Simulation summary

orthorhombic TaV3O8 in Amm2, +0.5% [010] uniaxial strain; DFT (PBEsol); magnetization M 0.33 μB per atom
tetragonal ordered CuCoAs0.5Sb0.5 in P4mm, +0.75% [110] uniaxial strain; DFT (PBE); magnetization M 0.09 μB per atom
hexagonal MoReTe4 in P-6m2; rev-vdW-DF2; magnetization M 0.06 μB per atom
CoCuAl2 in P4/mmm, at 2 GPa; DFT (r2SCAN); magnetization M 0.16 μB per atom
trigonal Ca2ZrVS6 in P-3m1; DFT (PBE); magnetization M 0.07 μB per atom
rhombohedral Na2MnV3O8 in R3; DFT (PBE) (remark: not the ground state); magnetization M 0.57 μB per atom
VPtSi in F-43m; DFT (r2SCAN); magnetization M 0.33 μB per atom
cubic Mg23Eu6C in Fm-3m; PBE+U; magnetization M 1.46 μB per atom
CrPbSTe in R3m; DFT (r2SCAN) (remark: not the ground state); magnetization M 0.76 μB per atom
NiAs-type MnSb in P63/mmc, ferromagnetic order; AM05; magnetization M 1.57 μB per atom; vs experiment: MnSb (NiAs type, P63/mmc): saturation moment per atom = 1.75 μB (extrapolated to 0 K)
Sr2MnGa3O8 in P21; DFT (r2SCAN); magnetization M 0.29 μB per atom
TmNiSb in F-43m; DFT (PBE); magnetization M 0.55 μB per atom
MnCdC2O6 in R-3; HSE03; magnetization M 0.50 μB per atom
tetragonal LuMnHg2 in P4/mmm, biaxially strained by +2% in the (100) plane; DFT (PBEsol); magnetization M 0.00 μB per atom
tetragonal La2MnAlO6 in P4/mmm; DFT (PBE); magnetization M 0.33 μB per atom
trigonal Ge2VSbTe5 in P3m1; PBE+D2; magnetization M 0.23 μB per atom
rhombohedral CuZnTi2O6 in R3; PBE+U (remark: doubtful); magnetization M 0.10 μB per atom
rhombohedral Fe3GaBi in R-3m, (0001) in-plane biaxial strain of +1.6%, no out-of-plane cell relaxation; DFT (PBEsol); magnetization M 1.30 μB per atom
Co2PtAl in Pmmm, +0.8% biaxial strain in the (100) plane; DFT (PBEsol); magnetization M 0.62 μB per atom
monoclinic K2Mn2Nb4O13 in C2/m; DFT (r2SCAN); magnetization M 0.00 μB per atom
cubic CuAlCr4S8 in F-43m, +2% [111] uniaxial strain; DFT (PBE); magnetization M 0.86 μB per atom
monoclinic TlInV4O9 in C2/m; DFT (r2SCAN); magnetization M 0.27 μB per atom
orthorhombic Cr2MoN3 in Immm; DFT (PBE); magnetization M 0.75 μB per atom
hexagonal ScNbFe4 in P-6m2, at 7.5 GPa; revPBE; magnetization M 0.89 μB per atom; vs experiment: Sc0.5Nb0.5Fe2 (alloy, P63/mmc) at ambient pressure: saturation moment per atom = 0.1433 μB (4 K, magnetometry)